DFT results

We ran DFT-r2SCAN on La2SnO2 [I4/mmm, tetragonal] and found that its shear modulus of elasticity is 32 GPa and its Young's modulus of elasticity is 81 GPa.

When a neutral missing Cd atom in Li2CdSnTe4 [I-42m, tetragonal] is calculated with r2SCAN+rVV10, the net moment change per monovacancy (ΔM_vac) is 0.00 μ_B.

We ran r2SCAN+rVV10 on chalcopyrite AgGaS2 [I-42d] and found that its incompressibility is 72 GPa. In the lab, it shows a bulk modulus of 67 GPa (chalcopyrite).

When LiZn2BO4 [Pc, monoclinic] is calculated with DFT-r2SCAN, the total magnetic moment per atom is 0.00 μ_B/atom.

When the (010) surface of Y6Ni3Rh3Bi4Sb2 [Pmm2] (no spin) is calculated with DFT-r2SCAN, the surface energy per unit area is 1.08 J m⁻².

When CeN [Fm-3m, cubic] (non-spin-polarized) is calculated with DFT-r2SCAN, the shear modulus of elasticity is 81.8 GPa and the Young's modulus of elasticity is 210 GPa.

We ran DFT-r2SCAN on Ag3SbS3 [P2_12_12_1, orthorhombic] and found that its shear modulus of elasticity is 8 GPa and its Young's modulus of elasticity is 21 GPa.

When Fe2SiB2 [P4/mbm, tetragonal] is calculated with DFT-r2SCAN, the largest site-resolved magnetic moment is 1.58 μ_B, the net magnetization is 0.87 T, the modulus of the electron spin polarization P(E_F) is 32 % and the lowest energy among non-FM spin configurations, referenced to FM is 35 meV per magnetic atom.

We ran r2SCAN+rVV10 on Cs4PtSn9 [Cmme, orthorhombic] and found that its total magnetic moment per atom is 0.00 μ_B/atom.

When Mn2Os3Si [Cmcm, orthorhombic] is calculated with DFT-r2SCAN, the largest site-resolved magnetic moment is 3.23 μ_B, the net magnetization is 0.89 T, the modulus of the electron spin polarization P(E_F) is 100 % and the lowest energy among non-FM spin configurations, referenced to FM is 39 meV per magnetic atom.

When an interstitial H atom in BiInTe2 [R-3m, rhombohedral] is calculated with r2SCAN+rVV10, the H binding energy (one added atom) is -1.25 eV, the ΔV_rel(H_i) is -3.3 Å3 and the change in total magnetic moment of the cell on adding one H atom is 0.00 μ_B.

When Al6CrV4SiO24 [P1, triclinic] is calculated with DFT-r2SCAN, the incompressibility is 110 GPa.

We ran DFT-r2SCAN on the (013) Ag2BiCl2F3 surface [P-1, triclinic] and found that its surface energy per unit area is 0.19 J m⁻².

When the (310) FeCoSi2 surface [Fm-3m, cubic] is calculated with RPBE, the RPBE adsorption energy of H is -0.67 eV.

We ran PBEsol, with the gap widened to HSE06's on MoSe2 [R3m, rhombohedral] (carriers: electrons) and found that its optical dielectric constant ε_∞ with the gap opened to match HSE06 is 13.2 and its static dielectric constant with the band gap corrected to the HSE06 value is 13.7.

When Bi2ZnO4 [Pnma, orthorhombic] is calculated with r2SCAN+rVV10, the cell volume per atom is 15.7 Å³/atom.

When Cd2TeS [R3m, rhombohedral] is calculated with DFT-r2SCAN, the ion-clamped dielectric constant (r²SCAN) is 6.88.

We ran DFT-r2SCAN on Ti3W2NiCu3 [I4mm, tetragonal] and found that its energy above the convex hull of competing phases is 18 meV atom⁻¹, its energy of cohesion is 5.31 eV per atom and its N(E_F) is 0.51 per eV per atom.

We ran DFT-r2SCAN on CrSi2 [I4/mmm, tetragonal] and found that its cell volume per atom is 11.6 Å³/atom. Measurements on CrSi2 (P6422) find a volume of 12.02 Å³/atom (diffraction).

When the (010) CsPr2Te2I3 surface [Cmcm, orthorhombic] (against: GaAs) is calculated with DFT-r2SCAN (remark: 4f levels left out), the semilocal ionization energy is 5.21 eV and the semilocal EA is 2.98 eV.

We ran DFT-r2SCAN on Sr2TeF2 [I4/mmm, tetragonal] and found that its cell volume per atom is 22.8 Å³/atom.

We ran DFT-PBEsol on Zr5Cd4 [P4/mmm] and found that its calculated density is 8.04 g cm⁻³, its energy above the convex hull of competing phases is 31 meV atom⁻¹ and its N(E_F) is 0.98 per eV per atom.

When Be5Te4Se [I-4] is calculated with HSEsol, the cell volume per atom is 20.8 Å³/atom.

When GeSb2Se4 [R3m, rhombohedral] is calculated with DFT-HSE06, the calculated band gap is 0.32 eV.